{"formula": "titanium dioxide (TiO2)", "sg": "I4/mmm, No. 139", "observed": "TiO2 (P42/mnm): volume 10.39 Å³/atom (300 K, diffraction)", "xc": "HSE", "average volume per atom [Å^3/atom]": 17.3}
{"formula": "AgTiTa6S14", "sg": "P63/m, No. 176", "xc": "r²SCAN", "average volume per atom [Å^3/atom]": 20.5}
{"formula": "Sr7Ag7CuCd(AsO4)8", "sg": "Cm, No. 8", "xc": "HSE", "average volume per atom [Å^3/atom]": 15.1}
{"formula": "CoSbTe", "sg": "Pmn21", "xc": "r²SCAN", "average volume per atom [Å^3/atom]": 20.9}